[GGA-PBE] Li2BiNbO6 (R3): volume = 11 Å³/atom
[rev-vdW-DF2] rock-salt lithium chloride: volume = 17 Å³/atom; vs experimental value: volume 17.00 Å³/atom (diffraction)
[GGA-PBEsol] zirconium titanate (P21/m): volume = 19 Å³/atom
[SevenNet-0 (machine-learned potential)] GeSi2C2Sn (Cm) (remark: doubtful: it relaxed to a cell whose proportions differ from the given one's by over 8%): volume = 15 Å³/atom